Simulation summary

According to HSE03, Cu2IrZn [P4/mmm] has a mean density of states in a window of roughly ±0.2 eV centred on E_F of 0.407 states/eV per atom and a ⟨v_F⟩ of 5.680 10⁵ m/s.
At the PET-OMAD-S (machine-learned potential) level, Li4CdN2 [R-3m] shows an elastic stiffness coefficient c44 of 36.82 GPa, a Voigt-Reuss-Hill Poisson ratio ν_VRH of 0.223, an isotropic aggregate V_P of 5.879 km/s, an isotropic aggregate V_S of 3.510 km/s and a θ_D from elastic constants of 522.5 K.
According to TPSS, ScCoH6 [R-3m] has a formation energy from the elements of -0.2 eV per atom.
According to r2SCAN, CaWO4 [I41/a] (biaxially strained by +0.75% in the (001) plane) has a low-frequency dielectric constant of 10. Experimentally, unstrained CaWO4 (I41/a) has a static permittivity of 10 (ceramic, microwave frequency).
At the r2SCAN level, YCo2Si2 [I4/mmm] (lattice fixed to that of CaCo2Si2) shows a mean density of states in a window of roughly ±0.2 eV centred on E_F of 0.444 states/eV per atom.
At the SOGGA level, HgTe [F-43m] (+2.4% biaxial strain in the (001) plane, other dimensions held) shows an elastic strain energy of 10.57 meV/atom and an average in-plane normal stress (+ tensile, − compressive) of 1.970 GPa.
At the r2SCAN level, CsLiSnBr2Cl4 [C2] (remark: doubtful) shows a reciprocal of the direction-averaged inverse hole effective mass of 5.774 mₑ.
According to SevenNet-0 (machine-learned potential), GeSi11C2 [R3m] has an elastic stiffness coefficient c44 of 39.98 GPa, a Voigt-Reuss-Hill Poisson ratio ν_VRH of 0.304, an estimated Vickers hardness (empirical correlation) of 5.552 GPa, an isotropic aggregate V_P of 6.821 km/s, an isotropic aggregate V_S of 3.619 km/s and a θ_D from elastic constants of 467.1 K.
According to PBEsol, YAuAgGa [Imm2] has a mean density of states in a window of roughly ±0.4 eV centred on E_F of 0.365 states/eV per atom and a maximum zone-centre phonon frequency ω_max of the modelled cell of 182.6 cm⁻¹.
According to r2SCAN, NbIr [P4/mmm] has a volume per atom of 16 Å^3/atom. In experiments on it, the volume is 15.68 Å³/atom (diffraction).
According to PBEsol, TaNb2Au6Pb3 [Cmmm] has a mean density of states in a window of roughly ±0.4 eV centred on E_F of 0.587 states/eV per atom, an arithmetic mean of the Voigt and Reuss shear moduli of 26.38 GPa, an aggregate Young's modulus Y (VRH) of 73.39 GPa, a Voigt-Reuss-Hill Poisson ratio ν_VRH of 0.391, an isotropic aggregate V_P of 3.119 km/s and an isotropic aggregate V_S of 1.319 km/s.
According to HSE06, InBiTe2 [R-3m] has a volume per atom of 34 Å^3/atom.
At the LDA level, hcp Al shows a volume per atom of 16 Å^3/atom. In experiments on Al (Fm-3m), the volume is 16.60 Å³/atom (diffraction).
According to r2SCAN, gupeiite (Fe3Si) (-2.4% uniaxial strain parallel to [110]) has a volume per atom of 11 Å^3/atom. In the lab, unstrained Fe3Si (Fm-3m) shows a volume of 11.34 Å³/atom (diffraction).
At the SG4 level, Rb2KTeH [P4/mmm] shows a wavenumber of the lowest-lying optical phonon at the Brillouin zone centre (negative if imaginary) of 42.43 cm⁻¹, an ε_∞ (isotropic average) of 4.046, a direction-averaged n(0) of 2.011 and a signed birefringence (n_ε − n_ω) of -0.014.
At the PBEsol level, ordered Si0.1Ge0.9 [R3m] shows a formation energy from the elements of 0.0 eV per atom.
At the BLYP level, RbKCaH4 [I4mm] shows a formation energy from the elements of -0.5 eV per atom.
At the r2SCAN level, NaLi2Tl2Br5 [Cm] shows a low-frequency dielectric constant of 15.
According to r2SCAN, Ca5TeSe4 [Immm] (at 0.5 GPa) has a low-frequency dielectric constant of 11.
According to MS0, TaRu5Al4 [P4/mmm] has a volume per atom of 14 Å^3/atom.
According to AM05, ordered Ca2AsBr0.5I0.5 [R-3m] has a reciprocal of the direction-averaged inverse hole effective mass of 0.569 mₑ.
At the rVV10 level, LiReCl6 [C2/m] shows a bulk modulus K of 19 GPa.
At the revPBE0 level, CsBeAs [P-6m2] shows a calculated E_g^dir of 2.402 eV.
At the SevenNet-l3i5 (machine-learned potential) level, Zr4CoAg [P4/mmm] shows a wavenumber of the lowest-lying optical phonon at the Brillouin zone centre (negative if imaginary) of 44.87 cm⁻¹.